{"formula": "(100) KO3Cl surface", "sg": "No. 62", "case": "20.7 Å film", "xc": "DFT (PBEsol)", "ionisation energy [eV]": 6.5}
{"formula": "(11-20) Ga2PBi surface", "sg": "No. 160", "case": "8.4 Å film", "xc": "DFT (PBEsol)", "ionisation energy [eV]": 4.5}
{"formula": "(110) GeSiO4 surface", "sg": "No. 109", "case": "8.6 Å film", "xc": "PBE0", "ionisation energy [eV]": 10.2}
{"formula": "MgO", "sg": "Fm-3m", "case": "(110) surface, 10.5 Å film", "xc": "DFT (PBEsol)", "ionisation energy [eV]": 4.7, "experiment": "MgO (Fm-3m): ionisation energy = 6.7 eV (MIES)"}
{"formula": "(11-20) zinc germanium dinitride surface", "sg": "No. 160", "case": "6.4 Å film", "xc": "r2SCAN meta-GGA", "ionisation energy [eV]": 5.7}
{"formula": "3R-gallium monoselenide", "case": "atomically thin sheet, 3 layers", "xc": "DFT-LDA", "ionisation energy [eV]": 5.5, "experiment": "GaSe (P-6m2): ionisation energy = 5.4 eV (ultraviolet photoemission in ultrahigh vacuum)"}
{"formula": "(001) zinc tin trioxide surface", "sg": "No. 12", "case": "18.0 Å film", "xc": "PBEsol+D3", "ionisation energy [eV]": 7.6}
{"formula": "(0001) α-quartz germanium(IV) oxide surface", "sg": "No. 152", "case": "9.6 Å film", "xc": "DFT (PBE)", "ionisation energy [eV]": 8.3}
{"formula": "(100) Ga3AsP2 surface", "sg": "No. 36", "case": "17.5 Å film", "xc": "DFT-LDA", "ionisation energy [eV]": 5.3}
{"formula": "YAl3N4", "sg": "C2/m", "case": "(100) surface, 14.8 Å film", "xc": "HSE06@PBE", "ionisation energy [eV]": 4.4}
{"formula": "CdZnSSe", "sg": "R3m", "case": "(11-20) surface, 12.0 Å film", "xc": "DFT (PBEsol)", "ionisation energy [eV]": 5.7}
{"formula": "YSc2AlN4 (yttrium scandium aluminum nitride)", "sg": "No. 12", "case": "(010) surface, 6.4 Å film", "xc": "DFT (PBEsol)", "ionisation energy [eV]": 2.9}
{"formula": "PbCdSSe", "sg": "P63mc", "case": "(10-10) surface, 7.1 Å film", "xc": "HSE06@PBE", "ionisation energy [eV]": 5.8}
{"formula": "Sr2HfZrO6 (strontium hafnium zirconium oxide)", "sg": "No. 87", "case": "(100) surface, 11.6 Å film", "xc": "r2SCAN meta-GGA", "ionisation energy [eV]": 6.2}
{"formula": "InAlO3", "sg": "P63/mmc", "case": "(10-10) surface, 8.5 Å film", "xc": "DFT (PBEsol)", "ionisation energy [eV]": 5.8}
{"formula": "(11-20) wurtzite zinc monosulfide surface", "sg": "No. 186", "case": "7.7 Å film", "xc": "DFT (PBEsol)", "ionisation energy [eV]": 6.3, "experiment": "ZnS (phase not stated): ionisation energy = 7.5 eV"}
{"formula": "(110) α-cristobalite gallium(III) phosphate surface", "case": "14.5 Å film", "xc": "DFT (PBE)", "ionisation energy [eV]": 8.3}
{"formula": "NbOI2", "sg": "C2", "case": "sheet, 2 layers", "xc": "DFT-LDA", "ionisation energy [eV]": 5.4}
{"formula": "Al2TeSe", "case": "atomically thin sheet", "xc": "DFT (PBE)", "remark": "doubtful", "ionisation energy [eV]": 5.3}
{"formula": "titanium(IV) oxide(B)", "case": "(100) surface, 17.6 Å film", "xc": "DFT (PBE)", "ionisation energy [eV]": 7.4, "experiment": "TiO2 (anatase, I41/amd): ionisation energy = 7.3 eV (valence band maximum relative to vacuum)"}
{"formula": "MoSSe", "sg": "No. 6", "case": "atomically thin sheet, 1 layer", "xc": "DFT-LDA", "remark": "doubtful", "ionisation energy [eV]": 6.1}
{"formula": "(100) BaBiO2Cl surface", "sg": "No. 63", "case": "11.6 Å film", "xc": "DFT (PBE)", "ionisation energy [eV]": 5.9}
{"formula": "InAlN2 (indium aluminum nitride)", "sg": "No. 160", "case": "(11-20) surface, 6.7 Å film", "xc": "PBEsol+D3", "ionisation energy [eV]": 5.3}
{"formula": "Pt4Se5STe2", "case": "atomically thin sheet", "xc": "DFT (PBE)", "remark": "doubtful", "ionisation energy [eV]": 4.4}
{"formula": "(010) α-HGaO2 surface", "case": "7.4 Å film", "xc": "HSE06@PBE", "ionisation energy [eV]": 8.0}
{"formula": "HfSn3Se8", "sg": "P-3m1", "case": "sheet, 3 layers", "xc": "DFT (PBEsol)", "ionisation energy [eV]": 6.0}
{"formula": "CoAs2", "sg": "P21/c", "case": "(010) surface, 5.8 Å film", "xc": "DFT (PBE)", "ionisation energy [eV]": 4.8}
{"formula": "2H-SnS2", "sg": "P-3m1", "case": "sheet, 3 layers", "xc": "DFT-LDA", "ionisation energy [eV]": 6.7, "experiment": "SnS2 (P-3m1): ionisation energy = 6.44 eV (single crystal, 300 K, slight surface contamination, possible band bending, XPS)"}
{"formula": "(001) rutile vanadium(IV) oxide surface", "case": "7.0 Å film", "xc": "PBEsol+U", "remark": "doubtful", "ionisation energy [eV]": 5.2}
{"formula": "YSc3InN5", "sg": "I4mm", "case": "(110) surface, 4.6 Å film", "xc": "HSE06+D3(BJ)", "ionisation energy [eV]": 3.8}
{"formula": "(110) chromium(III) tantalate surface", "sg": "No. 109", "case": "7.0 Å film", "xc": "DFT (PBEsol)", "ionisation energy [eV]": 6.0}
{"formula": "CsCl-type CsBr", "sg": "Pm-3m", "case": "(110) surface, 12.0 Å film", "xc": "DFT (PBE)", "ionisation energy [eV]": 5.2, "experiment": "CsBr (Pm-3m): ionisation energy = 7.29 eV (photoelectric threshold)"}